rhombohedral antimony(III) iodide by r2SCAN+D3(BJ) => calculated band-gap energy 2.24 eV [experimental value: band gap 2.1 eV (single crystal, 295 K, optical absorption)]
yttrium sesquioxide (R-3c) by PBE0@PBE => calculated band-gap energy 6.92 eV [experimental value: Y2O3 (Ia-3): band gap 5.6 eV (approximate value)]
InGaSb₂(11-20) slab (P3m1), thickness t = 9.1 Å by r2SCAN+D4 => calculated band-gap energy 1.13 eV [experimental value: bulk Ga0.5In0.5Sb (alloy, F-43m): band gap 0.43 eV]
In₂BiTe₃, thin (10-10)-oriented layer, ~8 Å slab cut parallel to {211} of the cubic parent structure, with Sc occupying the outermost In sites by PBEsol => calculated band-gap energy 0.00 eV
HfO2 (P42/nmc), (100) surface, 8.8 Å film by MS2 => calculated band-gap energy 3.51 eV [experimental value: bulk HfO2 (phase not stated): band gap 6.0 eV]
AgAlSSe(010) slab (Cc), thickness t = 4.1 Å by PBEsol => calculated band-gap energy 2.53 eV
WMoO₄ (Cm), atomically thin sheet, number of layers: 3 by HSEsol => calculated band-gap energy 1.50 eV
copper(110) slab (Fm-3m), thickness t = 5.0 Å by PBE => calculated band-gap energy 0.00 eV [experimental value: bulk Cu (Fm-3m): band gap 0 eV (a metal, no gap)]